First-principles data

formula  symmetry  system  measured  theory  remark  result
InNa3P2O8  C2/m  neutral Na vacancy defect (6-fold site), 42-atom host supercell  -  DFT-PBEsol  -  calculated maximum gap around the Fermi energy 3.601 eV; calculated HOMO-LUMO energy gap ΔEHL 0.000 eV
NbVO4  C2/c  substitutional Ni on the vanadium site, 1-in-4 replacement  -  r²SCAN+rVV10  -  calculated maximum gap around the Fermi energy 0.391 eV; calculated HOMO-LUMO energy gap ΔEHL 0.000 eV
ZrP2O7  Pnnm  substitutional Si on the P site, 1-in-8 replacement  -  DFT-PBEsol  -  calculated maximum gap around the Fermi energy 4.389 eV; calculated HOMO-LUMO energy gap ΔEHL 0.000 eV
MgHgCdTe3  P3m1  -  -  DFT-PBEsol  -  calculated maximum gap around the Fermi energy 0.294 eV; calculated HOMO-LUMO energy gap ΔEHL 0.294 eV
ZrPbO3  Imma  -  -  DFT-HSE06  -  calculated maximum gap around the Fermi energy 3.132 eV; calculated HOMO-LUMO energy gap ΔEHL 3.132 eV
Ca6GeO8  Fm-3m  -  -  HISS  -  calculated maximum gap around the Fermi energy 5.227 eV; calculated HOMO-LUMO energy gap ΔEHL 5.227 eV
Fr2GeAs2  C2/c  neutral interstitial Li, 30-atom host supercell  -  r²SCAN+D3(BJ)-ATM  -  calculated maximum gap around the Fermi energy 0.602 eV; calculated HOMO-LUMO energy gap ΔEHL 0.000 eV
Sn3S4Se2  -  freestanding sheet  -  DFT-HSE06  -  calculated maximum gap around the Fermi energy 1.792 eV; calculated HOMO-LUMO energy gap ΔEHL 1.792 eV
wolframite-type TaGaO4  P2/c  substitutional Sc on the Ga site, 1-in-4 replacement  undoped TaGaO4 (P2/c): band gap = 4.61 eV (powder, diffuse reflectance)  r²SCAN+rVV10  -  calculated maximum gap around the Fermi energy 4.082 eV; calculated HOMO-LUMO energy gap ΔEHL 4.082 eV
rhombohedral BaTiO3  R3m  H substituting for O, 1 in 21  BaTiO3 (P4mm): band gap = 3.3 eV (n-type)  DFT-HSE06  -  calculated maximum gap around the Fermi energy 3.323 eV; calculated HOMO-LUMO energy gap ΔEHL 0.000 eV
TlMoOCl4  -  substitutional P on the O site in a sheet, 1-in-4 replacement  -  HSE03  -  calculated maximum gap around the Fermi energy 1.835 eV; calculated HOMO-LUMO energy gap ΔEHL 1.835 eV; total spin magnetic moment of the cell 3 μB; maximum atom-resolved spin moment 0.470 μB
Al6Ga2As5Sb3  Cm  neutral Sb-on-As antisite (site 4 of 5), 48-atom host supercell  -  r²SCANh  -  calculated maximum gap around the Fermi energy 0.913 eV; calculated HOMO-LUMO energy gap ΔEHL 0.913 eV
Ga6P5As  P31m  S substituting for P (site 2 of 2), 1 in 15  -  DFT-HSE06  -  calculated maximum gap around the Fermi energy 1.738 eV; calculated HOMO-LUMO energy gap ΔEHL 0.000 eV
zinc-blende CdS  F-43m  -  band gap = 2.4 eV (zincblende, 300 K, direct)  r²SCAN50  -  calculated maximum gap around the Fermi energy 4.582 eV; calculated HOMO-LUMO energy gap ΔEHL 4.582 eV
Al3B2As5  I-4m2  neutral B vacancy defect, 50-atom host supercell  -  DFT (LDA)  -  calculated maximum gap around the Fermi energy 0.517 eV; calculated HOMO-LUMO energy gap ΔEHL 0.000 eV
Hg2AsCl2  C2/m  neutral As self-interstitial, 40-atom host supercell  -  DFT-HSE06  -  calculated maximum gap around the Fermi energy 1.429 eV; calculated HOMO-LUMO energy gap ΔEHL 0.000 eV
Al2YInN4  P3m1  substitutional O on the N site (next to 3 In and 1 Y), +3% biaxial strain in the (0001) plane (indexed on the ordered cell), 6.25% O doping  -  DFT-HSE06  -  calculated maximum gap around the Fermi energy 1.866 eV; calculated HOMO-LUMO energy gap ΔEHL 0.000 eV
Pb3Sn2S4Se  C2  Bi substituting for Pb (site 3 of 3), 1 in 15  -  DFT-HSE06  doubtful: the cells may differ in a second way, such as a distortion that only some of them made, so their differences needn't come from the stated change  calculated maximum gap around the Fermi energy 0.399 eV
HgCd2S2Te  I-4m2  -  -  PBE0  -  calculated maximum gap around the Fermi energy 1.600 eV; calculated HOMO-LUMO energy gap ΔEHL 1.600 eV
Ge2N2O  Cmc2_1  -  -  HISS  -  calculated maximum gap around the Fermi energy 5.660 eV; calculated HOMO-LUMO energy gap ΔEHL 5.660 eV
SrAuP  P213  K substituting for Sr, 1 in 8  -  DFT-HSE06  -  calculated maximum gap around the Fermi energy 1.018 eV; calculated HOMO-LUMO energy gap ΔEHL 0.000 eV
Zn3Cd3S4Te2  Cm  neutral Zn-on-Cd antisite (site 3 of 3), 36-atom host supercell  -  DFT-HSE06  -  calculated maximum gap around the Fermi energy 1.327 eV; calculated HOMO-LUMO energy gap ΔEHL 1.327 eV
Zn3CdSi2O8  Imm2  substitutional Ge on the Si site, 1-in-4 replacement  -  B1WC  -  calculated maximum gap around the Fermi energy 2.978 eV; calculated HOMO-LUMO energy gap ΔEHL 2.978 eV
CaC4O4  I4_1/amd  neutral O vacancy defect, 36-atom host supercell  -  vdW-DF  doubtful  calculated maximum gap around the Fermi energy 1.943 eV
ZnCdLa2As2O2  P-4m2  -  -  DFT-r2SCAN  -  calculated maximum gap around the Fermi energy 1.234 eV; calculated HOMO-LUMO energy gap ΔEHL 1.234 eV
TiGeN2O  Cc  substitutional Al on the Ge site, 1-in-6 replacement  -  DD-RSH-CAM  -  calculated maximum gap around the Fermi energy 3.220 eV; calculated HOMO-LUMO energy gap ΔEHL 1.585 eV; total spin magnetic moment of the cell 1 μB; maximum atom-resolved spin moment 0.627 μB
hexagonal delafossite CuYO2  -  -  CuYO2 (phase not stated): optical gap = 3.5 eV  r²SCANh  -  calculated maximum gap around the Fermi energy 3.720 eV; calculated HOMO-LUMO energy gap ΔEHL 3.720 eV
CdCuAgSiS4  I-4  -  -  DFT-HSE06  -  calculated maximum gap around the Fermi energy 2.150 eV; calculated HOMO-LUMO energy gap ΔEHL 2.150 eV
InCu3BaS4  Ama2  substitutional Al on the In site, 1-in-4 replacement  undoped InCu3BaS4 (Ama2): band gap = 2.02 eV (UV-vis diffuse reflectance)  AM05  -  calculated maximum gap around the Fermi energy 1.176 eV; calculated HOMO-LUMO energy gap ΔEHL 1.176 eV
YGe2TaO8  I-4m2  -  -  HSE06@PBE  -  calculated maximum gap around the Fermi energy 5.641 eV; calculated HOMO-LUMO energy gap ΔEHL 5.641 eV
kesterite-type SnZnCu2Se4  -  substitutional Co on the Sn site, 1-in-5 replacement  undoped SnZnCu2Se4 (kesterite, I-4): band gap = 1.05 eV (direct, at zone centre, diffuse reflectance and transmission)  B3LYP  -  calculated maximum gap around the Fermi energy 0.396 eV; total spin magnetic moment of the cell 1 μB; maximum atom-resolved spin moment 2.254 μB
TlBr  P6_3/mmc  -  TlBr (cubic, Pm-3m): band gap = 2.68 eV (298 K)  evGW0@r²SCAN  -  calculated maximum gap around the Fermi energy 3.424 eV; calculated HOMO-LUMO energy gap ΔEHL 3.424 eV